formula, symmetry, method, result, observed
Ti4Mn4Al, P3m1, r²SCAN, largest atomic moment 3.05 μB; magnetisation 0.00 T; size of the spin polarisation at Fermi level 0.00 %; lead of parallel spins over the best other order -8 meV per magnetic atom, -
Co2GeO5, "Pnma, No. 62", r2SCAN+U, largest atomic moment 2.78 μB; magnetisation 0.52 T; lead of parallel spins over the best other order 4 meV per magnetic atom, -
ZnTe, Pnnm, r2SCAN+rVV10, density 5.65 g/cm³; cohesive energy 2.57 eV/atom, "ZnTe (ZnS type, F-43m): cohesive energy = 109 kcal/mol (atomization enthalpy at 298 K, thermochemical cycle); ZnTe (cubic, F-43m): density = 5.72 g/cm³ (298 K)"
ScW2Re2C4, P3m1, r²SCAN, net moment 0.00 μB per atom, -
AuFeV, "P4/nmm, No. 129", GGA-PBEsol, largest atomic moment 1.92 μB; magnetisation 0.00 T; size of the spin polarisation at Fermi level 0.00 %; lead of parallel spins over the best other order -9 meV per magnetic atom, -
BiNi3O6, Pc, r2SCAN+U+rVV10, density 7.69 g/cm³; energy above competing phases 42 meV/atom; states at Fermi level 0.19 per eV per atom, -
Ga4ScN5, "Pmn21, No. 31", r²SCAN, net moment 0.00 μB per atom, -
Fe4As2O9, "P321, No. 150", r2SCAN+U+rVV10, computed band gap 2.03 eV, -
(10-17)-oriented Mg5P3 surface, "R-3m, No. 166", r2SCAN+rVV10, surface energy 0.49 J/m², -
Be3N2 (beryllium nitride), "Pnma, No. 62", r²SCAN, volume 7.2 Å³ per atom, Be3N2 (Ia-3): volume = 6.75 Å³/atom (diffraction)
Sc4AlN5, Pmn21, r²SCAN, density 4.11 g/cm³; energy above competing phases 54 meV/atom; cohesive energy 6.38 eV/atom, -
Hf2NiO6, "P2/c, No. 13", r2SCAN+U, energy of formation -2.72 eV per atom, -
Mn4WNb7Ge2, "Pmm2, No. 25", r²SCAN, energy of formation -0.19 eV per atom, -
FeMn2B2, "P4/mbm, No. 127", r²SCAN, computed band gap 0.00 eV, -
GaFeHfH, "P4/nmm, No. 129", GGA-PBEsol, bulk modulus 156 GPa, -
MoWBeZnN4, "P3m1, No. 156", derived from r2SCAN and from AFQMC on cohesion (with the RPA's size correction), cohesive energy by AFQMC per volume 0.582 eV/Å³, -